Calculated properties

When NbIrNiAl (F-43m) is calculated with HSE, the calculated energy gap is 0.00 eV.
When B5P2AsSb2 (C2) is calculated with DD-RSH-CAM+SOC, the calculated energy gap is 1.58 eV.
We ran HSE on Rb2Cd2F4BrCl (I4mm) and found that its calculated energy gap is 4.52 eV.
We ran mBEEF on Cd3Hg3Se2Te4 (Cm) (ε_[010] = +1.2%, uniaxial) (remark: doubtful: the gap is so narrow that the bands may be crossed or inverted) and found that its calculated energy gap is 0.14 eV.
When Hg3Be5S5Se3 (P3m1) is calculated with GGA-PBEsol, the calculated energy gap is 0.00 eV.
When LuMoN3 (Cmcm) is calculated with PBEsol+SOC, the calculated energy gap is 0.57 eV.
We ran B1WC on zinc-blende GaSb and found that its calculated energy gap is 0.82 eV. Measurements on GaSb (F-43m) find a band gap of 0.72 eV (zinc blende, 300 K, optical absorption).
When BaMg2PAs (P3m1) is calculated with TASK, the calculated energy gap is 2.12 eV.
We ran LDA on BaScZn (P4/mmm) and found that its calculated energy gap is 0.00 eV.
We ran HSE on RbNaMg2Sb2 (P4mm) (in the RbNaMg2As2 lattice) and found that its calculated energy gap is 1.39 eV.
We ran HISS+SOC on Tl3OI (Pm-3m) (remark: doubtful: so small a gap may close between the k-points) and found that its calculated energy gap is 0.06 eV.
When Cs2InP (Amm2) is calculated with LDA, the calculated energy gap is 0.23 eV.
When Na2Mg2AsSb (P4mm) is calculated with GGA-PBEsol, the calculated energy gap is 0.72 eV.
We ran r²SCAN+D3(BJ) on LaHBr2 (P6_3/mmc) and found that its calculated energy gap is 4.22 eV.
We ran DD-RSH-CAM on AlB3N4 (P-43m) (ε_[110] = -1%, uniaxial) and found that its calculated energy gap is 5.73 eV.
When La4Pt2Cu5Ag (Fmm2) is calculated with HSE, the calculated energy gap is 0.00 eV.